DFT results

GGA-PBE predicts that monoclinic La2Ni2ZnB2 (lanthanum nickel zinc boride) (No. 15) has an average volume per atom of 16.1 Å³ per atom. GGA-PBE predicts that ordered Zr$_{0.25}$Ti$_{0.75}$O$_{2}$ (P1) (under biaxial strain of +0.5% in the (001) plane) has an average volume per atom of 12.5 Å³ per atom. LAK predicts that Nb$_{2}$CN (P$\bar{3}$m1) (under biaxial strain of +1% in the (0001) plane) has an average volume per atom of 11.3 Å³ per atom. GGA-PBE predicts that ordered Hf$_{0.25}$Zr$_{0.5}$Ti$_{0.25}$N (Cm) has an average volume per atom of 11.4 Å³ per atom. MACE-MPA-0 (machine-learned potential) gives InScZnO$_{4}$ (R3m) (at 8 gigapascals) an average volume per atom of 12.4 Å³ per atom. PET-MAD-S 1.6 (machine-learned potential) predicts that β1-divanadium hydride (under biaxial strain of +3% in the (001) plane) has an average volume per atom of 9.8 Å³ per atom. PBE+D3(BJ) predicts that chalcopyrite copper indium diselenide has an average volume per atom of 24.8 Å³ per atom. Measurements on CuInSe2 (I-42d) find a volume of 24.26 Å³/atom (diffraction). rSCAN predicts that cubic germanium monoselenide has an average volume per atom of 22.1 Å³ per atom. Experimentally, GeSe (Pnma) has a volume of 22.91 Å³/atom (diffraction). PET-MAD-S 1.6 (machine-learned potential) gives omega-phase titanium an average volume per atom of 17.1 Å³ per atom. In experiments on Ti (P63/mmc), the volume is 17.64 Å³/atom (diffraction). GGA-PBEsol predicts that Ga$_{2}$S$_{2}$Te (I4$_{1}$md) (under biaxial strain of +1.2% in the (001) plane) has an average volume per atom of 25.6 Å³ per atom. PET-OMat-S (machine-learned potential) gives ThPt2Ge2 (P4/nmm) (+1% biaxial strain in the (001) plane) an average volume per atom of 19.5 Å³ per atom. vdW-DF-cx gives LaYO3 (P3m1) an average volume per atom of 14.8 Å³ per atom. GGA-PBEsol gives hcp indium (relaxed from hcp) an average volume per atom of 25.7 Å³ per atom. Experimentally, In (I4/mmm) has a volume of 26.14 Å³/atom (diffraction). GGA-PBE gives ordered LiTa$_{0.5}$Nb$_{0.5}$Se$_{3}$ (R3) an average volume per atom of 22.3 Å³ per atom. SCAN gives Si3CGe2 (P3m1) (+2.25% biaxial strain in the (0001) plane) an average volume per atom of 18.2 Å³ per atom. GGA-PBEsol predicts that Ni3Au4 (Cm) (no spin) has an average volume per atom of 14.2 Å³ per atom. PET-OMat-S (machine-learned potential) predicts that IrNiGeSi (Pmn2$_{1}$) has an average volume per atom of 14.3 Å³ per atom. GGA-PBE gives delafossite PdCoO$_{2}$ an average volume per atom of 10.5 Å³ per atom. GGA-PBE predicts that Hf$_{2}$Sn$_{3}$O$_{10}$ (R$\bar{3}$m) has an average volume per atom of 11.2 Å³ per atom. PET-OMAD-S (machine-learned potential) gives NaBiS$_{2}$ (sodium bismuth sulfide) (Fdd2) an average volume per atom of 23.2 Å³ per atom. MACE-MPA-0 (machine-learned potential) gives TiNbC$_{2}$ (R$\bar{3}$m) an average volume per atom of 10.8 Å³ per atom. MACE-MPA-0 (machine-learned potential) predicts that La$_{2}$BiInO$_{6}$ (P$\bar{6}$m2) has an average volume per atom of 17.1 Å³ per atom. GGA-PBEsol predicts that ordered Ti$_{5}$Ge$_{2.5}$Si$_{0.5}$ (Amm2) (under biaxial strain of +2% in the (100) plane) has an average volume per atom of 16.1 Å³ per atom. PET-OMat-S (machine-learned potential) predicts that beta-tridymite silicon dioxide (P6$_{3}$/mmc) has an average volume per atom of 17.3 Å³ per atom. Experimentally, it has a volume of 15.23 Å³/atom (diffraction).